Calculations on NaAl4W3Re4O27 (No. 26) (wavelength: 633, thickness: 10) with r2SCAN, from the optical spectrum yield a Drude plasma frequency of 3.48 eV.
With r2SCAN, from the optical spectrum, we obtain for Ca3Hf5N8 (No. 166) a Drude plasma frequency of 4.76 eV.
With PBEsol, from the optical spectrum, we obtain for Ca8Pd (No. 225) (wavelength: 633, thickness: 10) a Drude plasma frequency of 2.88 eV.
With r2SCAN, from the optical spectrum, we obtain for Rb3Te (No. 62) (wavelength: 555, thickness: 200) a Drude plasma frequency of 1.30 eV.
Calculations on Sc2AlO4 (No. 227) with r2SCAN, from the optical spectrum yield a Drude plasma frequency of 2.28 eV.
Calculations on TaC (No. 194) with r2SCAN+rVV10, from the optical spectrum yield a Drude plasma frequency of 4.30 eV. As measured, TaC (Fm-3m) has a plasma energy of 7.9 eV (fit to optical phase data).
Calculations on MgAgGa (Pnma) with r2SCAN, from the optical spectrum yield a Drude plasma frequency of 5.44 eV.
Calculations on Cu4ZnS5 (P3m1) with r2SCAN, from the optical spectrum yield a Drude plasma frequency of 3.00 eV.
Calculations on Mg2Ga4Al (I4/mmm) with r2SCAN, from the optical spectrum yield a Drude plasma frequency of 5.05 eV.
Calculations on Cu5Te4 (P3m1) (wavelength: 633, thickness: 10) with r2SCAN, from the optical spectrum yield a Drude plasma frequency of 2.91 eV.
With r2SCAN+D4, from the optical spectrum, we obtain for AuSbTe4 (No. 164) (wavelength: 633, thickness: 10) a Drude plasma frequency of 4.30 eV.
With r2SCAN, from the optical spectrum, we obtain for 2H-TaS2 a Drude plasma frequency of 3.11 eV. When TaS2 (P63/mmc) is measured, the plasma energy is 2.98 eV (single crystal, in the basal plane, in-plane reflectivity).
Calculations on LiMg4Pd4GeSb3 (No. 25) with r2SCAN+rVV10, from the optical spectrum yield a Drude plasma frequency of 3.28 eV.
With r2SCAN, from the optical spectrum, we obtain for LiTi2O4 (Imm2) a Drude plasma frequency of 2.98 eV.
With r2SCAN+rVV10, from the optical spectrum, we obtain for Ge3Te2S6 (No. 66) a Drude plasma frequency of 3.75 eV.
Calculations on Mg2GaTi9N12 (No. 164) with r2SCAN, from the optical spectrum yield a Drude plasma frequency of 5.15 eV.
With r2SCAN, from the optical spectrum, we obtain for ZnSc8Hf4Zr2N15 (No. 87) a Drude plasma frequency of 4.08 eV.
With r2SCAN, from the optical spectrum, we obtain for Li12Ca2La2Te3 (No. 166) a Drude plasma frequency of 2.43 eV.
Calculations on Ni3Pd5 (P4/mmm) with r2SCAN, from the optical spectrum yield a Drude plasma frequency of 6.37 eV.
With r2SCAN, from the optical spectrum, we obtain for Sc6Sb2TeI6 (P-3m1) a Drude plasma frequency of 2.77 eV.
Calculations on K2Na6PdGa (No. 129) with r2SCAN, from the optical spectrum yield a Drude plasma frequency of 4.24 eV.
Calculations on rock-salt YTe (Fm-3m) (wavelength: 633, thickness: 10) with PBEsol, from the optical spectrum yield a Drude plasma frequency of 5.85 eV.
Calculations on Hf5BN4 (No. 87) with r2SCAN, from the optical spectrum yield a Drude plasma frequency of 6.19 eV.
Calculations on Ti8O5N3F8 (No. 123) (wavelength: 555, thickness: 200) with PBEsol, from the optical spectrum yield a Drude plasma frequency of 3.68 eV.
Calculations on Na4Li2GeSbS2 (No. 139) with r2SCAN, from the optical spectrum yield a Drude plasma frequency of 4.67 eV.
With r2SCAN+rVV10, from the optical spectrum, we obtain for Tl6Se3I (No. 11) a Drude plasma frequency of 1.65 eV.
With r2SCAN+rVV10, from the optical spectrum, we obtain for Ba2Y3Te4F2 (No. 164) a Drude plasma frequency of 3.19 eV.
With r2SCAN+rVV10, from the optical spectrum, we obtain for K6MgAu8 (No. 71) a Drude plasma frequency of 4.33 eV.
Calculations on Cs2Hg15Cd2 (No. 166) with r2SCAN, from the optical spectrum yield a Drude plasma frequency of 2.31 eV.
With PBEsol, from the optical spectrum, we obtain for Co3GeSi5 (No. 156) (wavelength: 555, thickness: 10) a Drude plasma frequency of 6.02 eV.
Calculations on orthorhombic LaMnO3 with r2SCAN, from the optical spectrum yield a Drude plasma frequency of 2.85 eV.
With r2SCAN, from the optical spectrum, we obtain for Li2B (No. 63) a Drude plasma frequency of 3.78 eV.